Task: estimate the a study of an altermagnet's splitting in HSE06 (with r2SCAN's k-mesh correction) result for MnNi2CuNa4F12 (space group Cc) (remark: from a coarse k-mesh).
Answer: mean altermagnetic splitting in HSE06 0.042 eV

Experiment gives MgSiO3 (Pnma) a volume of 8.13 Å³/atom (diffraction) and a formation enthalpy of -1445.1 kJ/mol (perovskite, 298.15 K).
Task: estimate the PBEsol result for orthorhombic MgSiO3 perovskite (compare: structure).
Answer: volume in PBEsol 8.19 Å³ per atom and formation energy in PBEsol -2.741 eV per atom

Q: What does r2SCAN give for Y5B (space group Cmcm)?
A: The density is 4.43 g/cm³, the energy above competing phases is 29 meV/atom, the cohesive energy is 4.59 eV/atom and the states at Fermi level is 0.77 per eV per atom.

Q: What does PBEsol give for HfPtGe (hafnium platinum germanide) (space group Pnma)?
A: The density is 14.95 g/cm³, the energy above competing phases is 21 meV/atom and the states at Fermi level is 0.07 per eV per atom.

Task: estimate the r2SCAN+rVV10 result for Zn3SnO5 (zinc tin oxide) (space group Pmc21).
Answer: density 6.26 g/cm³, energy above competing phases 64 meV/atom and cohesive energy 4.23 eV/atom

Task: estimate the r2SCAN+rVV10 result for a (10-10)-oriented surface of Hg3AsSe4Br (space group P63mc).
Answer: surface energy 0.53 J/m²

Task: estimate the r2SCAN+rVV10 result for a (100)-oriented surface of TeS2 (space group C2).
Answer: surface energy 0.16 J/m²

Task: estimate the r2SCAN result for Au2GaSi2 (gold gallium silicide) (space group P21/m) (non-spin-polarized).
Answer: formation energy -0.09 eV per atom

Q: What does HSE06 give for Bi2MnO6 (bismuth manganese oxide) (space group P312)?
A: The theoretical least direct gap is 2.21 eV.

Task: estimate the r2SCAN result for Bi6RhO12 (bismuth rhodium oxide) (space group R-3).
Answer: density 9.11 g/cm³ and cohesive energy 3.93 eV/atom

Task: estimate the r2SCAN result for V2Mo2C3 (vanadium molybdenum carbide) (space group C2/m).
Answer: formation energy -0.35 eV per atom

Task: estimate the r2SCAN+rVV10 result for ScSb3S6 (space group Pmn21).
Answer: volume 23.3 Å³ per atom

Q: What does r2SCAN give for the Ti-Pt-Ag compound Ti2Pt3Ag (space group P4/mmm) (remark: the magnetic order is undecided)?
A: The magnetic moment is 0.00 μB per atom.

Q: What does r2SCAN give for ScGa3N4 (space group P3m1)?
A: The volume is 11.6 Å³ per atom.

Task: estimate the r2SCAN+rVV10 result for a (112)-oriented surface of Li-Pm-Tl-In compound Li4Pm2TlIn (space group P4/mmm).
Answer: surface energy 1.05 J/m²

Q: What does PBEsol give for AuIn2Sn (space group P-3m1)?
A: The formation energy is -0.16 eV per atom.